* Mo3PtS7Te (space group P3m1, no. 156): r²SCAN+D3(BJ) V/N 19.1 A^3/atom
* intermetallic BaY4Ca (space group P4/mmm, no. 123): SCAN+rVV10 V/N 37.6 A^3/atom
* indium gallium aluminum arsenide (In3GaAl2As6) (space group P3m1, no. 156): r2SCAN V/N 25.6 A^3/atom
* calcium silver titanium sulfide (CaAg2TiS4) (space group I-4, no. 82): r2SCAN V/N 24.6 A^3/atom
* magnesium cadmium selenide (MgCdSe2) (space group R3m, no. 160): MACE-MPA-0 (machine-learned potential) V/N 28.7 A^3/atom
* Cs4Sn4BrCl11 (space group Pm): PBEsol V/N 31.4 A^3/atom
* cesium bisulfide (space group P2_1/m, no. 11), +0.5% biaxial strain in the (010) plane: PET-OMAD-S (machine-learned potential) V/N 29.6 A^3/atom
* SrAuAs (space group P63/mmc): PBEsol V/N 24.0 A^3/atom
* Si5C (space group Imm2, no. 44), at 6 GPa: LDA V/N 15.3 A^3/atom
* Ag2GeS2Te (space group Imm2): r2SCAN V/N 25.3 A^3/atom
* intermetallic TaW4Mo (space group P-3m1, no. 164): r2SCAN V/N 16.1 A^3/atom
* Pb4ZnS2Te3 (space group R3m): r²SCAN+rVV10 V/N 36.5 A^3/atom
* intermetallic TaMn4Ru (space group F-43m, no. 216): r2SCAN V/N 12.1 A^3/atom
* Fr5CuO2Po (space group P4/mmm, no. 123), +0.5% uniaxial strain along [110]: r²SCAN+rVV10 V/N 39.6 A^3/atom
* scandium antimonide (Sc2Sb) (space group P4/nmm, no. 129): HSE06 V/N 23.0 A^3/atom; vs experiment: volume 23.09 Å³/atom (293 K, diffraction)
* beryllium mercury manganese selenide (BeHgMnSe3) (space group Imm2, no. 44): PBEsol (remark: not the ground state) V/N 22.9 A^3/atom